First-principles data

trigonal InGaPSb (space group P3m1) (-2% (0001) biaxial strain) was studied in DFT-PBEsol, where its calculated electronic band gap equals 0.00 eV. ZrTiS4 (space group P-4m2) was studied in vdW-DF, where its calculated electronic band gap equals 0.29 eV. Within DFT-PBE, monoclinic TaNbO5 (space group Pm) (-0.75% strain applied along the [100] axis) is found to have a calculated electronic band gap of 1.76 eV. Within DFT (LDA), rhombohedral WSSe (space group R3m) is found to have a calculated electronic band gap of 0.77 eV. In the lab, WSSe (R3m) shows an optical gap of 1.77 eV (film, 1 layer, 295 K, micro-photoluminescence peak). tetragonal SnPbSi14 (space group P-42m) (keeping the SnGeSi14 lattice) was studied in DFT-HSE06, where its calculated electronic band gap equals 0.35 eV. rhombohedral Pb2SSe (space group R-3m) was studied in B3LYP, where its calculated electronic band gap equals 1.46 eV. Measurements on PbS0.5Se0.5 (alloy, Fm-3m) find a band gap of 0.33 eV (300 K). MgZn2O3 (space group P3m1) (+1.5% biaxial strain in the (0001) plane, other dimensions held) was studied in HSE06@PBE, where its calculated electronic band gap equals 2.94 eV. In experiments on MgZn2O3 (alloy, P63mc), the band gap is 3.99 eV (film, optical transmission). hexagonal TiMoSe4 (space group P-6m2) (-0.75% strain applied along the [0001] axis) was studied in DFT-r2SCAN, where its calculated electronic band gap equals 0.00 eV. hexagonal W3MoSe8 (space group P-6m2) was studied in HSE06@PBE, where its calculated electronic band gap equals 1.22 eV. Y2Sc4InN7 (space group R3m) was studied in LAK, where its calculated electronic band gap equals 0.91 eV. Within WC, tetragonal MgCu2 (space group I4/mmm) (+1.5% strain applied along the [100] axis) is found to have a calculated electronic band gap of 0.00 eV. When unstrained MgCu2 (Fd-3m) is measured, the band gap is 0 eV (metallic, no gap). monoclinic KInP2S7 (space group C2) (-0.75% (001) biaxial strain) was studied in HSE06@PBE, where its calculated electronic band gap equals 3.11 eV.